{"formula": "AlB2-type tantalum diboride", "xc": "DFT-PBEsol", "remark": "doubtful", "basal-plane resistivity due to electron-phonon scattering at room temperature [uOhm cm]": 9.512, "phonon-induced electrical resistivity in the c direction at room temperature [uOhm cm]": 9.366, "total EPC strength λ": 0.855, "observed": "resistivity = 14 μΩ cm (295 K, handbook value), resistivity = 33 μΩ cm (AlB2 type)"}
{"formula": "δ-Al3Ni2", "xc": "DFT-r2SCAN", "basal-plane resistivity due to electron-phonon scattering at room temperature [uOhm cm]": 4.451, "phonon-induced electrical resistivity in the c direction at room temperature [uOhm cm]": 6.452, "total EPC strength λ": 0.133, "electron mean free path at room temperature [nm]": 31.21}
{"formula": "CuZr", "sg": "P4/nmm", "xc": "DFT-r2SCAN", "basal-plane resistivity due to electron-phonon scattering at room temperature [uOhm cm]": 17.33, "phonon-induced electrical resistivity in the c direction at room temperature [uOhm cm]": 24.31, "total EPC strength λ": 0.409, "electron mean free path at room temperature [nm]": 6.118, "observed": "CuZr (amorphous): resistivity = 178 μΩ cm (metallic glass)"}
{"formula": "rock-salt LuS", "sg": "Fm-3m", "case": "-0.75% biaxial strain in the (001) plane", "xc": "DFT-r2SCAN", "basal-plane resistivity due to electron-phonon scattering at room temperature [uOhm cm]": 27.70, "phonon-induced electrical resistivity in the c direction at room temperature [uOhm cm]": 30.44, "total EPC strength λ": 0.958, "electron mean free path at room temperature [nm]": 3.362}
{"formula": "AlB2-type TiB2", "sg": "P6/mmm", "case": "at 1.5 GPa", "xc": "DFT-r2SCAN", "basal-plane resistivity due to electron-phonon scattering at room temperature [uOhm cm]": 6.256, "phonon-induced electrical resistivity in the c direction at room temperature [uOhm cm]": 7.908, "total EPC strength λ": 0.125, "electron mean free path at room temperature [nm]": 38.20, "observed": "TiB2 (P6/mmm) at ambient pressure: resistivity = 7 μΩ cm, resistivity = 6.5 μΩ cm (single crystal, along c, 293 K)"}
{"formula": "tantalum metal", "sg": "Im-3m", "case": "+3% equibiaxial strain in (001)", "xc": "DFT-r2SCAN", "basal-plane resistivity due to electron-phonon scattering at room temperature [uOhm cm]": 18.64, "phonon-induced electrical resistivity in the c direction at room temperature [uOhm cm]": 16.10, "total EPC strength λ": 1.155, "electron mean free path at room temperature [nm]": 2.919, "observed": "unstrained Ta (Im-3m): resistivity = 12.4 μΩ cm (bulk), electron–phonon coupling constant = 0.65 (by McMillan's formula, from Tc and Debye temperature, mu* = 0.13); unstrained Ta (bcc, Im-3m): resistivity = 12.3 μΩ cm"}
{"formula": "HfZrC", "sg": "R3m", "case": "on the lattice of HfTiC", "xc": "DFT-PBEsol", "basal-plane resistivity due to electron-phonon scattering at room temperature [uOhm cm]": 13.37, "phonon-induced electrical resistivity in the c direction at room temperature [uOhm cm]": 19.19, "total EPC strength λ": 0.241, "electron mean free path at room temperature [nm]": 10.66}
{"formula": "BCLuNi", "sg": "P4/nmm", "xc": "DFT-PBEsol", "basal-plane resistivity due to electron-phonon scattering at room temperature [uOhm cm]": 18.14, "phonon-induced electrical resistivity in the c direction at room temperature [uOhm cm]": 14.91, "total EPC strength λ": 0.268, "electron mean free path at room temperature [nm]": 14.15}
{"formula": "TaTiAl2", "sg": "P4/mmm", "case": "1 + 1 superlattice", "xc": "DFT-PBEsol", "basal-plane resistivity due to electron-phonon scattering at room temperature [uOhm cm]": 15.82, "phonon-induced electrical resistivity in the c direction at room temperature [uOhm cm]": 16.89, "total EPC strength λ": 0.383, "electron mean free path at room temperature [nm]": 6.931}
{"formula": "CInTi2", "sg": "P6_3/mmc", "case": "external pressure of 2.5 GPa", "xc": "DFT-PBEsol", "basal-plane resistivity due to electron-phonon scattering at room temperature [uOhm cm]": 8.247, "phonon-induced electrical resistivity in the c direction at room temperature [uOhm cm]": 37.81, "total EPC strength λ": 0.126, "electron mean free path at room temperature [nm]": 19.07, "observed": "CInTi2 (P63/mmc) at ambient pressure: resistivity = 20 μΩ cm (300 K), resistivity = 20 μΩ cm (polycrystal, 295 K)"}
{"formula": "elemental sodium", "sg": "P6_3/mmc", "xc": "DFT-PBEsol", "basal-plane resistivity due to electron-phonon scattering at room temperature [uOhm cm]": 3.393, "phonon-induced electrical resistivity in the c direction at room temperature [uOhm cm]": 3.815, "total EPC strength λ": 0.187, "electron mean free path at room temperature [nm]": 39.66, "observed": "Na (Im-3m): resistivity = 4.2 μΩ cm (273 K, printed as conductivity), electron–phonon coupling constant = 0.16 (recommended thermodynamic lambda)"}
{"formula": "hcp yttrium", "xc": "DFT-PBEsol", "remark": "doubtful", "basal-plane resistivity due to electron-phonon scattering at room temperature [uOhm cm]": 69.56, "observed": "resistivity = 72 μΩ cm (α, hcp, in the basal plane, 298 K)"}
{"formula": "ordered NbAs0.5P0.5", "sg": "P-6m2", "xc": "DFT-PBEsol", "remark": "doubtful", "basal-plane resistivity due to electron-phonon scattering at room temperature [uOhm cm]": 37.73, "phonon-induced electrical resistivity in the c direction at room temperature [uOhm cm]": 13.80, "total EPC strength λ": 0.086, "electron mean free path at room temperature [nm]": 20.34}
{"formula": "AlB2-type VB2", "sg": "P6/mmm", "case": "at 5 GPa", "xc": "DFT-r2SCAN", "basal-plane resistivity due to electron-phonon scattering at room temperature [uOhm cm]": 8.562, "phonon-induced electrical resistivity in the c direction at room temperature [uOhm cm]": 6.029, "total EPC strength λ": 0.310, "electron mean free path at room temperature [nm]": 10.11, "observed": "VB2 (P6/mmm) at ambient pressure: resistivity = 23 μΩ cm (298 K), resistivity = 13 μΩ cm (295 K, handbook value)"}
{"formula": "hcp Mg", "sg": "P63/mmc", "xc": "DFT-r2SCAN", "basal-plane resistivity due to electron-phonon scattering at room temperature [uOhm cm]": 4.324, "phonon-induced electrical resistivity in the c direction at room temperature [uOhm cm]": 3.861, "total EPC strength λ": 0.229, "electron mean free path at room temperature [nm]": 26.93, "observed": "resistivity = 4.5 μΩ cm (hexagonal, single crystal, in the basal plane, 298 K), resistivity = 3.94 μΩ cm (single crystal, along c, 300 K), electron–phonon coupling constant = 0.35"}
{"formula": "TaReMoP3", "sg": "P-6", "xc": "DFT-r2SCAN", "basal-plane resistivity due to electron-phonon scattering at room temperature [uOhm cm]": 62.08, "phonon-induced electrical resistivity in the c direction at room temperature [uOhm cm]": 23.91, "electron mean free path at room temperature [nm]": 7.439}